First-principles data

| compound | symmetry | system | theory | remark | result | experimental value |
|---|---|---|---|---|---|---|
| Fe10Si | - | (100)-oriented film, about 10 Å thick, with Co for the outermost Fe | HSE | - | work function 4.12 eV | - |
| PdCoLaP2(1 1 0) surface | P4/nmm | 6.2 Å film | r2SCAN+rVV10 | - | density of states within about 0.2 eV of the Fermi level 0.642 states/eV per atom | - |
| Ga4InIrY | P4/mmm | point defect V_Ir^{0}, 28-atom cell | r²SCAN | - | density of states within about 0.4 eV of the Fermi level 0.315 states/eV per atom | - |
| BaSrGa2Al2 | P4mm | neutral H interstitial, 24-atom cell, from the pure elements | GGA-PBEsol | - | formation energy -0.46 eV | - |
| AlGaPAs | P3m1 | point defect Ge_P, 1 in 9 | HSE | doubtful | net spin moment of the cell 0.250 μB; largest spin moment on one atom 0.033 μB | - |
| ordered GaTe0.5Se0.5 | Pnma | isolated sheet, 2 layers | r2SCAN+D3(BJ) | - | cleavage energy 0.24 J/m2 | - |
| Zn3Ca2Sr2 | R-3m | - | r²SCAN | - | lattice constant a 5.258 Å; lattice constant c 26.87 Å | - |
| YH2Cl | P6/mmm | (11-20) surface, 11.4 Å film | HSE | - | calculated smallest direct gap 2.280 eV | - |
| Ga4Cu3IrSr2 | P-4m2 | point defect Ga_i^{0}, 30-atom cell, from the pure elements | r²SCAN | - | formation energy 1.19 eV | - |
| L12-ordered Pt3Cr | - | point defect Cu_Cr, 1 in 8 | SCAN+rVV10 | doubtful | net spin moment of the cell 21.52 μB | - |
| Ni2Pd2GeSi | P4mm | point defect Si_Pd^{0} (next to 4 Ge, 4 Ni, 4 Pd and 1 Si), 24-atom cell | GGA-PBEsol | - | density of states within about 0.4 eV of the Fermi level 0.355 states/eV per atom | - |
| Na2GeS3 | P2_1/c | point defect As_S (5-fold site), 1 in 12 | PBEsol+D3(BJ) | - | calculated gap between filled and empty levels 0.315 eV | - |
| TaTiC | R3m | point defect V_C^{0} (site 1 of 2), 24-atom cell | r²SCAN | - | mean outward shift of the defect site's first shell of neighbours 0.027 Å; largest shift of a host atom 0.086 Å | - |
| Si3CGe2 | P3m1 | point defect Sb_Ge (site 1 of 2), 1 in 8 | SevenNet-l3i5 (machine-learned potential) | doubtful: it relaxed to a cell whose proportions differ from the given one's by over 8% | substitution energy 0.93 eV | - |
| AuTaHf2 | P4/mmm | - | SG4 | - | density of states within about 0.2 eV of the Fermi level 0.865 states/eV per atom; mean Fermi velocity 3.932 10⁵ m/s | - |
| Ti4VGe3 | I4/mcm | (101) surface, 4.4 Å film | GGA-PBEsol | - | work function 3.97 eV | - |
| Pd4Au5 | I4/mmm | - | r²SCAN | - | calculated band gap 0.00 eV | - |
| TiWNb2O8(0 1 0) surface | Cmmm | 3.4 Å film | r²SCAN | - | surface energy 1.22 J/m2 | - |
| ZnYMg | P31m | - | HSE | - | density of states within about 0.4 eV of the Fermi level 0.529 states/eV per atom | - |
| Zn2CdSSe2 | I-4m2 | point defect Br_Se, 1 in 10 | MACE-MPA-0+D3(BJ) (machine-learned potential) | - | substitution energy 0.01 eV | - |
| RbGeO6I | P312 | neutral Ar interstitial, 27-atom cell | HISS+SOC | - | calculated widest gap near the Fermi level 5.711 eV; calculated gap between filled and empty levels 5.711 eV | - |
| Ni4Pd | C2/m | - | MEAM (force field) | - | volume 11.8 Å³/atom | - |
| Pd8W(1 1 0) surface | I4/mmm | 5.8 Å film | r²SCAN | - | mean distance to the nearest neighbour 2.674 Å; distance between the film's outermost nuclei 3.809 Å; shortest distance between two atoms 2.667 Å | - |
| Sr2SeBr2 | R-3m | isolated sheet, 1 layer | rVV10 | - | ionization energy 6.75 eV | - |
| IrRuZrSc | F-43m | point defect Nb_Sc, 1 in 8 | r²SCAN | - | lattice constant a 6.474 Å; mean distance from the doped site to its 8 nearest neighbours 2.758 Å; change in volume per atom -0.218 % | - |
| Zn8CdMgO10 | Cmmm | - | PET-OMAD-S (machine-learned potential) | - | volume 10.1 Å³/atom | - |
| WCoNi2 | I4/mmm | Al substituting for Ni, 1 in 18 | GGA-PBEsol | - | substitution energy -0.19 eV | - |
| SnPt2U2 | P4/mbm | - | rVV10 | - | calculated band gap 0.00 eV | SnPt2U2 (P42/mnm): band gap 0 eV (a metal, no gap) |
| AlCuTi(11-20) surface | P-6m2 | 4.2 Å film | GGA-PBEsol | - | density of states within about 0.2 eV of the Fermi level 1.262 states/eV per atom | - |
| AlGa2NiRu2Ti2Hf | Amm2 | - | MVS | - | density of states within about 0.4 eV of the Fermi level 0.571 states/eV per atom | - |
| ScYSi3Ge3 | C2/m | - | r²SCAN | - | bulk modulus 88 GPa | - |
| Y4Ba2Se3S3 | C2/m | - | SevenNet-l3i5 (machine-learned potential) | - | formation energy -1.92 eV/atom | - |